1. LaYN2 (P4/mmm): DFT (LDA) theoretical E_g 0.00 eV
2. rhombohedral bismuth(III) selenide (R3̄m, No. 166): r2SCAN+rVV10 theoretical E_g 0.39 eV [observed: band gap 0.27 eV (tetradymite, 298 K)]
3. Ti₂NbTa₂C₅ (Imm2, No. 44): DFT (LDA) theoretical E_g 0.00 eV
4. Ge₃Si₃N₈ (Imm2, No. 44), +3% biaxial strain in the (001) plane: DFT (r2SCAN) theoretical E_g 2.44 eV
5. RuNi (R-3m), +3% biaxial strain in the (0001) plane, other dimensions held: DFT-PBEsol theoretical E_g 0.00 eV
6. MgZn₃S₃Te (P3m1, No. 156), +3% uniaxial strain along [11-20]: DFT-PBEsol theoretical E_g 0.20 eV
7. monoclinic sodium hydroxide, +0.75% biaxial strain in the (010) plane: HSE06@PBE theoretical E_g 4.79 eV
8. Cu₆GaSn (Pmm2, No. 25): WC theoretical E_g 0.00 eV
9. K₂PbGeO₄ (C2, No. 5): WC theoretical E_g 2.80 eV
10. 2H-GaAgO₂: HSE03 theoretical E_g 1.67 eV [observed: GaAgO2 (R-3m): optical gap 2.4 eV (powder, optical onset)]
11. Sn₂GeSiO₈ (C2/m, No. 12): LAK theoretical E_g 2.41 eV
12. rock salt niobium monocarbide, at 4.5 GPa: WC theoretical E_g 0.00 eV [observed: NbC (NaCl type, Fm-3m) at ambient pressure: band gap 0 eV (a metal, no gap)]
13. Be₂RuPt (P4/mmm, No. 123), at 8 GPa: PW91 theoretical E_g 0.00 eV
14. In₂GaAlS₆ (P6̄m2, No. 187), at 2 GPa: HSE06@PBE theoretical E_g 1.20 eV
15. CuSbOSe (R3m, No. 160): r2SCAN+D4 theoretical E_g 0.46 eV
16. Mg₂CdZnS₄ (Pm, No. 6), +2.25% biaxial strain in the (010) plane: GLLB-SC theoretical E_g 3.53 eV